Calculated properties

DFT-r2SCAN run on InGa4AsBi4 (#160) finished: ρ = 6.902 g/cm³, average distance from each atom to its closest neighbor = 2.686 Å, length of lattice vector a = 4.453 Å, lattice parameter c = 54.84 Å, mean bond length between the Bi site and its 4 nearest neighbours = 2.768 Å
DFT (LDA) run on Zr3Te5Se (#146), lattice parameters set to Pt3Te5Se values finished: near-Fermi-level density of states (DOS, window half-width ≈ 0.2 eV) = 0.393 states/eV per atom
N12 run on CuGa2AsS2 (#119) (remark: without LO-TO splitting) finished: highest phonon wavenumber at q = 0 (without LO–TO splitting) = 349 cm⁻¹
DFT-HSE06 run on Ga2Al2BAs5 (#160) finished: calculated minimum direct band gap = 0.831 eV, harmonic mean of the directional hole effective masses = 0.183 m_e
PET-OMAD-S (machine-learned potential) run on GaAl2N3 (Imm2) finished: θD from elastic constants = 758.6 K
MACE-MPA-0 (machine-learned potential) run on Rb2SrMgBi2 (P-4m2) (remark: without LO-TO splitting) finished: highest phonon wavenumber at q = 0 (without LO–TO splitting) = 157 cm⁻¹
HSE06+D3 run on F (#87) (remark: doubtful: two programs disagree under rVV10) finished: calculated band gap Eg = 6.6 eV
LAK run on Ga2AlN3 (#119), uniaxial strain ∥ [110]: -0.8% finished: volume per atom = 11 A^3/atom
DFT-HSE06 run on Zr2CB (#51) (remark: doubtful: it includes the strain energy of another functional's geometry) finished: E_form = -0.6 eV atom⁻¹
DFT-r2SCAN run on Al3B2P3N2 (#160) finished: calculated band gap Eg = 0.0 eV
rMGGAC run on Au2ZnGeTe2Se2 (#1) finished: calculated band gap Eg = 1.5 eV
MS2 run on Cs2Na2TiTe4 (#21) (remark: doubtful: it includes the strain energy of another functional's geometry) finished: E_form = -1.0 eV atom⁻¹
DFT-PBEsol run on SrH2GeO2BrCl (#8) (remark: without LO-TO splitting) finished: highest phonon wavenumber at q = 0 (without LO–TO splitting) = 3531 cm⁻¹
DFT-r2SCAN run on LiInO2 (#122) finished: volume per atom = 13 A^3/atom
DFT-r2SCAN run on La4Ru4Si3Ge (I4mm), at 1 GPa finished: near-Fermi-level density of states (DOS, window half-width ≈ 0.4 eV) = 0.652 states/eV per atom
evGW0@r2SCAN run on SnGeCO6 (#149) finished: calculated minimum direct band gap = 3.298 eV
PET-MAD-S 1.6 (machine-learned potential) run on GaAlSSe2 (#9), (001) plane strained biaxially by -4.5% (remark: without LO-TO splitting) finished: highest phonon wavenumber at q = 0 (without LO–TO splitting) = 502 cm⁻¹
DFT-HSE06 run on SrRu2GeAs (I4mm), +3% biaxial strain in the (001) plane, other dimensions held finished: calculated band gap Eg = 0.0 eV
DFT-PBEsol run on Hf6Ga2C (#123) finished: volume per atom = 18 A^3/atom
rev-vdW-DF2 run on 2H-WSe2 (#194), uniaxial strain ∥ [11-20]: -3% finished: E_strain = 11.74 meV atom⁻¹, axial stress under uniaxial loading (tensile positive) = -6.240 GPa
DFT (LDA) run on NiAs-type NbS (#194), (10-10) plane strained biaxially by -3% finished: volume per atom = 15 A^3/atom; vs lab value: unstrained NbS (P63/mmc): volume 15.42 Å³/atom (diffraction)
r2SCAN+D3(BJ)-ATM run on BeZn4S3Te2 (R3m), -1% biaxial strain in the (10-10) plane finished: E_strain = 1.662 meV atom⁻¹, half-trace of the in-plane stress tensor (compression negative) = -1.230 GPa
SevenNet-l3i5 (machine-learned potential) run on Cu2CdSiO4 (#12) finished: compression modulus = 140 GPa
M08-HX run on Ga4P2AsSb (#111) finished: calculated minimum direct band gap = 2.998 eV
AM05 run on CdZn5SSe5 (#8) finished: volume per atom = 23 A^3/atom
MS-PBEl run on Heusler ScCu2In (Fm-3m), +2% biaxial strain in the (001) plane finished: near-Fermi-level density of states (DOS, window half-width ≈ 0.2 eV) = 0.363 states/eV per atom, average Fermi velocity = 6.187 10⁵ m/s, E_strain = 4.191 meV atom⁻¹, half-trace of the in-plane stress tensor (compression negative) = 2.534 GPa
r2SCAN+SOC run on Cs3K2AgSb2 (#166), (0001) plane strained biaxially by -1.5% finished: calculated minimum direct band gap = 1.697 eV
r2SCAN+SOC run on InGa2B2P5 (#160) finished: E_form = -0.1 eV atom⁻¹
PBEsol+SOC run on NaAlHfO4 (#82) finished: calculated minimum direct band gap = 4.111 eV
AM05 run on VRh2Sn (#139) finished: magnetic moment = 0.3 μB/atom
HSE06+D3(BJ) run on Sn2TiS2Se4 (#164), (0001) plane strained biaxially by -1.5% finished: calculated band gap Eg = 0.6 eV
AM05 run on palmierite-type Ba3V2O8, external pressure of 4 GPa finished: calculated band gap Eg = 3.8 eV; vs lab value: Ba3V2O8 (rhombohedral, R-3m) at ambient pressure: optical gap 4.0 eV (fundamental absorption boundary, optical absorption)